DFT results

[revTPSS] rock salt GaTe, uniaxial strain ε = -2% along [111]: volume = 24.4 Å³ per atom [expt.: unstrained GaTe (C2/m): volume = 29.94 Å³/atom (diffraction)]
[PBEsol] orthorhombic Mg2Cd2ZnSe5 in Imm2: volume = 26.1 Å³ per atom
[r2SCAN] ferroelectric LiTaO3, under biaxial strain of -1.6% in the (10-10) plane: volume = 10.3 Å³ per atom [expt.: unstrained LiTaO3 (R3c): volume = 10.56 Å³/atom (diffraction)]
[PBEsol] Mg3ZnSeTe3 in Pm: volume = 30.1 Å³ per atom
[optPBE-vdW] tetragonal Pt2CoAl in P4/mmm: volume = 14.1 Å³ per atom
[mBEEF] hexagonal Mg3BeO4 in P6_3mc: volume = 10.4 Å³ per atom
[LDA] cubic Laves phase ZrCr2: volume = 14.2 Å³ per atom [expt.: volume = 15.65 Å³/atom (diffraction)]
[PBE0+SOC] KLu2TaO6 in C2/m: volume = 13.5 Å³ per atom
[optPBE-vdW] orthorhombic SiO2 in Pnma: volume = 8.7 Å³ per atom [expt.: SiO2 (P3221): volume = 12.56 Å³/atom (diffraction)]
[PET-MAD-S 1.6 (machine-learned potential)] tetragonal ScZrGe2As2 in P4mm: volume = 19.2 Å³ per atom
[PET-MAD-S 1.6+D3(BJ) (machine-learned potential)] rhombohedral ScInN2 in R3m, under biaxial strain of -1.5% in the (0001) plane: volume = 14.6 Å³ per atom
[r2SCAN] Nd2O3 in C2/m: volume = 15.1 Å³ per atom [expt.: Nd2O3 (P321): volume = 15.35 Å³/atom (diffraction)]
[OFR2] tetragonal Ti2NbSi2 in P4/mbm, uniaxial strain ε = -1.5% along [110]: volume = 15.1 Å³ per atom
[r2SCAN] hexagonal Y2ScAl6 in P6/mmm: volume = 20.1 Å³ per atom
[HSE06] monoclinic In2AlGaP2Sb2 in Cm: volume = 27.1 Å³ per atom
[PET-MAD-S 1.6 (machine-learned potential)] kesterite Cu2ZnGeS4 in I-4: volume = 18.6 Å³ per atom